{"compound": "orthorhombic CdMg2O3", "space_group": "Immm", "system": "(010) surface plane, 6.7-Å-thick slab", "method": "HSE06@PBE", "theoretical band-gap energy [eV]": 3.35}
{"compound": "alpha-PbO2-type germanium oxide", "expt.": "GeO2 (rutile, P42/mnm): band gap = 4.68 eV (10 K, optical absorption)", "method": "GGA-PBE", "theoretical band-gap energy [eV]": 1.54}
{"compound": "B1 yttrium monosulfide", "system": "(001) surface plane, 5.5-Å-thick slab", "expt.": "bulk YS (Fm-3m): band gap = 0 eV (a metal, no gap)", "method": "LDA", "theoretical band-gap energy [eV]": 0.00}
{"compound": "tetragonal Fe2PdPt", "space_group": "I4/mmm", "system": "(100) surface plane, 7.6-Å-thick slab", "method": "r2SCAN+rVV10", "theoretical band-gap energy [eV]": 0.00}
{"compound": "tetragonal zirconium silicon sulfide (ZrSiS)", "space_group": "P4/nmm", "system": "(100) surface plane, 7.0-Å-thick slab", "expt.": "bulk ZrSiS (tetragonal layered, P4/nmm): band gap = 0 eV (metallic, no gap)", "method": "r²SCAN", "theoretical band-gap energy [eV]": 0.15}
{"compound": "orthorhombic lanthanum monoselenide (LaSe)", "space_group": "Immm", "expt.": "LaSe (NaCl type, Fm-3m): band gap = 0 eV (a metal, no gap)", "method": "GGA-PBEsol", "theoretical band-gap energy [eV]": 0.00}
{"compound": "rhombohedral AgNaO6TiW", "space_group": "R3", "method": "LDA (VWN)", "theoretical band-gap energy [eV]": 1.72}
{"compound": "trigonal Pb3SSeTe", "space_group": "P3m1", "system": "(11-20) surface plane, 6.5-Å-thick slab", "method": "r²SCAN", "theoretical band-gap energy [eV]": 0.68}
{"compound": "trigonal AlB2P3", "space_group": "P3m1", "system": "(11-20) surface plane, 5.1-Å-thick slab", "method": "HSEsol", "remark": "doubtful: the run may have ended in a false, metastable or unconverged electronic or spin state", "theoretical band-gap energy [eV]": 0.00}
{"compound": "trigonal ordered InSe0.5S0.5", "space_group": "P3m1", "system": "2D slab, 3 monolayers", "method": "PBE+D3(BJ)", "theoretical band-gap energy [eV]": 0.92}
{"compound": "tetragonal hafnium dioxide", "system": "(100) surface plane, 8.9-Å-thick slab", "expt.": "bulk HfO2 (phase not stated): band gap = 5.8 eV (approximate)", "method": "HSE06@PBE", "theoretical band-gap energy [eV]": 4.87}
{"compound": "orthorhombic Ba2Hf2O12Pb2TiZr", "space_group": "Fmmm", "method": "GGA-PBEsol", "theoretical band-gap energy [eV]": 2.76}
{"compound": "monoclinic ordered MoS1.5Se0.5", "space_group": "Cm", "expt.": "MoS1.5Se0.5 (alloy, P63/mmc): optical gap = 1.79 eV (1 layer, photoluminescence)", "method": "GLLB-SC", "theoretical band-gap energy [eV]": 1.30}
{"compound": "rock-salt thallous bromide", "space_group": "Fm-3m", "expt.": "TlBr (CsCl type, Pm-3m): band gap = 2.68 eV (indirect)", "method": "PBE0@PBE", "theoretical band-gap energy [eV]": 3.65}
{"compound": "lead(II) selenide (PbSe)", "system": "(110)-oriented slab, ~9 Å thick, outermost Pb replaced by Sn", "method": "GGA-PBEsol", "theoretical band-gap energy [eV]": 0.86}
{"compound": "trigonal ordered In0.5Ga0.5S", "space_group": "P-3m1", "system": "2D slab, layer number N = 1", "method": "HSE06@PBE", "theoretical band-gap energy [eV]": 2.83}